Computed values

Mg5ZnSe6 in Cm, no. 8 by r²SCAN => mean atomic volume 26 A^3/atom
La2SnN in R-3m, no. 166 by SevenNet-l3i5 (machine-learned potential) => mean atomic volume 25 A^3/atom
Ga2Al3PBi4 in R3m, no. 160 by SevenNet-0 (machine-learned potential) => mean atomic volume 30 A^3/atom
Au2AlAsS4 in P1 by PBEsol => mean atomic volume 23 A^3/atom
Hf2Ge in I4/mcm, no. 140 by OFR2 => mean atomic volume 19 A^3/atom
Pb4HgSe2Te3 in R3m by LDA => mean atomic volume 29 A^3/atom
Mn3Pb in Fm-3m, no. 225 by PBEsol (remark: not the ground state) => mean atomic volume 14 A^3/atom
Al4P3Sb in Amm2 by LDA => mean atomic volume 22 A^3/atom
CdZn3Te4 in R3m, +4.5% uniaxial strain along [11-20] by PBEsol => mean atomic volume 30 A^3/atom
CaPb2WO6 in C2/m, no. 12 by MS-PBEl => mean atomic volume 15 A^3/atom
SnGe2SiO8 in C2/m, no. 12 by r²SCAN => mean atomic volume 10 A^3/atom
AuZrAsO5 in C2/c, no. 15 by vdW-DF3-opt1 => mean atomic volume 15 A^3/atom
NbAs in I41md, no. 109, +2% biaxial strain in the (110) plane by vdW-DF3-opt2 => mean atomic volume 18 A^3/atom [measured: unstrained NbAs (I41md): volume = 17.39 Å³/atom (diffraction)]
B3As2Sb in I-4m2, no. 119, at 2.5 GPa by r²SCAN => mean atomic volume 15 A^3/atom
hP12-WB2 in P63/mmc by HISS => mean atomic volume 9 A^3/atom [measured: volume = 8.91 Å³/atom (diffraction)]
Pb5HgTe6 in C2/m, no. 12 by GFN1-xTB (tight binding) => mean atomic volume 30 A^3/atom
Ti6HfNb2In3 in Cmmm, +2.4% biaxial strain in the (001) plane by r²SCAN+rVV10+SOC => mean atomic volume 19 A^3/atom
LuYO3 in P21/m by r²SCAN => mean atomic volume 16 A^3/atom
MgZn2Hg2Te5 in Imm2, no. 44 by r²SCAN => mean atomic volume 32 A^3/atom
TiNb2Mn in Immm, no. 71 by r²SCAN => mean atomic volume 16 A^3/atom
ZrSc in Pmma, 1 + 1 superlattice by TM => mean atomic volume 23 A^3/atom
SrPdO3 in P63mc, no. 186 by r²SCAN => mean atomic volume 14 A^3/atom
Cs2Al2N2S in C2/m, no. 12 by r²SCAN => mean atomic volume 21 A^3/atom
HfSe in P-6m2, no. 187 by LAK => mean atomic volume 20 A^3/atom